PET-OMAD-S (machine-learned potential) gives Ag6ZnTl [#123] an energy of formation of 0.03 eV/atom.
DFT (LDA) gives TlCaF3 [Pm-3m] (on the lattice of CsCaF3) a shear modulus (Hill average) of 25.56 GPa, a Young's modulus (Hill average) of 66.46 GPa, an elastic constant C11 of 117.5 GPa, an elastic constant C12 of 24.33 GPa and an elastic constant C44 of 16.70 GPa.
DFT-HSE06 gives barium iron tantalate [#123] (sheared by +4.5% between the [001] and [110] axes) a largest spin moment on one atom of 4.233 μB.
GFN1-xTB (tight binding) predicts that titanium disulphide [#164] (biaxial ε∥ = -3%, (0001) plane) (remark: doubtful: it relaxed to a cell whose proportions differ from the given one's by over 8%) has a volume of 16.6 Å³/atom. Experiment gives unstrained TiS2 (P-3m1) a volume of 18.96 Å³/atom (diffraction).
DFT-PBE gives CdZn2In2O6 [#160] a hole mass (harmonic mean over directions) of 0.999 m_e.
DFT-r2SCAN predicts that Zr10AlPb6Sn [#162] (+0.75% [11-20] uniaxial strain) has a lattice constant c of 5.971 Å, a density of 9.326 g/cm³, a mean distance to the nearest neighbour of 2.929 Å, a shortest distance from Pb to its first shell of neighbours of 3.029 Å, a longest distance from Pb to its first shell of neighbours of 3.779 Å and a mean transverse strain of -0.179 %.
DFT-PBE gives Co7Hg5C3 [#51] an energy of formation of 0.44 eV/atom.
BLYP gives MgAl2CGe [#156] (at p = 1.5 GPa) a volume of 16.3 Å³/atom.
PBE+U predicts that KCoGe2O6 [#15] has an energy of formation of -1.89 eV/atom.
PBE+D3(BJ) predicts that tetradymite-type Sb2SeTe2 [#166] (+1.6% biaxial (0001) strain at constant perpendicular cell length) has a computed band gap of 0.00 eV. Experimentally, unstrained Sb2SeTe2 (R-3m) has a band gap of 0.34 eV (296 K, optical transmission).
GFN1-xTB (tight binding) gives Ga4N3Sb [#156] (at p = 0.5 GPa) a volume of 15.6 Å³/atom.
DFT-PBE predicts that KSrHfBiO6 [F-43m] (-1.5% biaxial strain in the (111) plane) (remark: doubtful) has a hole mass (harmonic mean over directions) of 1.380 m_e.
DFT-PBE gives cubic vanadium(III) nitride a density of states within about 0.2 eV of the Fermi level of 0.866 states/eV per atom and a mean Fermi velocity of 4.338 10⁵ m/s.
DFT-PBEsol gives HgZnS2 [#156] (biaxial ε∥ = -3.6%, (0001) plane) a lowest optical phonon at the zone centre (negative if imaginary) of 33.11 cm⁻¹.
r²SCAN+D3(BJ) gives an atomically thin sheet of magnesium monoxide an ionization energy of 5.19 eV.
PET-MAD-S 1.6 (machine-learned potential) predicts that an atomically thin sheet of VMo3SeTe7 (remark: doubtful: it includes the strain energy of another functional's geometry) has an energy of formation of -0.31 eV/atom.